Calculated properties

[DFT (PBEsol)] MgCu2WN4 [I-42m], +3% uniaxial strain along [100], other dimensions held: density of states N(E) averaged over approximately EF ± 0.2 eV = 0.708 states/eV per atom, energy difference ΔE with respect to the unstrained lattice = 6.273 meV atom⁻¹, axial stress under uniaxial loading (tensile positive) = 5.774 GPa
[HSE06 hybrid DFT] CsScS2 [P6_3/mmc]: ΔEf = -1.9 eV/atom
[vdW-DF] Fe2Pd8Ga [C2/m]: calculated band gap = 0.0 eV
[r2SCAN meta-GGA] TiNb3CrN5 [Imm2]: cell volume per atom = 10 Å3/atom
[DFT (PBEsol)] CaWMnP2 [I-4m2]: cell volume per atom = 16 Å3/atom
[DFT (PBEsol)] Lu2Pd5PtSi [Cm]: cell volume per atom = 17 Å3/atom
[HSE06 hybrid DFT] manganese aluminium boride MAB phase, +2% uniaxial strain along [001]: cell volume per atom = 9 Å3/atom; vs measured: unstrained Mn2AlB2 (Cmmm): volume 9.35 Å³/atom (diffraction)
[HSE06 hybrid DFT] GaBAs2 [R3m], on the lattice of InBAs2: calculated band gap = 0.7 eV